Simulation summary

Sc₅PtSb₃ in P6₃/mcm, (0001) plane strained biaxially by +1.5%
functional: DFT-PBE
cell volume per atom: 22.3 A^3/atom

w-boron nitride in P6₃mc
functional: HSE06@PBE
calculated energy gap: 6.62 eV
measured: BN (h-BN, P63/mmc): band gap 6.1 eV

BaZrAu₄Al₄ in P4mm
functional: DFT (LDA)
density of states N(E) averaged over approximately EF ± 0.2 eV: 0.516 states/eV per atom

vacancy-ordered double perovskite Cs2TeCl6 in Fm-3m, at 3 GPa
functional: DFT-PBEsol
cell volume per atom: 27.0 A^3/atom
measured: Cs2TeCl6 (Fm-3m) at ambient pressure: volume 31.65 Å³/atom (diffraction)

GaSBr in Pmmn
functional: SevenNet-0+D3(BJ) (machine-learned potential)
lowest q = 0 optical phonon frequency ν_opt (minus sign if imaginary): -54.03 cm⁻¹

YScAs₂ in P4/mmm
functional: DFT (LDA)
ΔHf: -1.54 eV/atom

CrFe₂Co in I4/mmm
functional: MACE-MPA-0 (machine-learned potential)
Hill-averaged shear modulus GH: 52.58 GPa
E_VRH: 136.9 GPa
ν_VRH: 0.302
longitudinal sound speed in the polycrystalline material: 4.720 km s⁻¹
polycrystalline shear wave velocity: 2.515 km s⁻¹
Debye temperature derived from elastic moduli: 374.8 K

MgZnSc₄O₈ in F4̄3m
functional: PBE0
calculated Eg (direct): 6.108 eV